DFT results

L10 PtFe (P4/mmm, no. 123) (-3% isotropic strain within the (110) plane) was studied in PBEsol (remark: not the ground state), where its volume equals 13.0 Å³ per atom. Experimentally, unstrained PtFe (P4/mmm) has a volume of 13.70 Å³/atom (diffraction).

Within revPBE, monoclinic Cs₂Ge₂Cl₃Br₃ (Cm, no. 8) (+0.75% shear deformation between [001] and [010]) (remark: doubtful: the gap is so narrow that the bands may be inverted) is found to have a mean electron mass of 0.11 electron masses.

TaSnS4 (P-6m2) was studied in LDA (remark: doubtful: it includes the strain energy of another functional's geometry), where its energy of formation equals -0.68 eV per atom.

MoPt (P-6m2) (at 8 GPa) was studied in PBEsol, where its volume equals 14.6 Å³ per atom.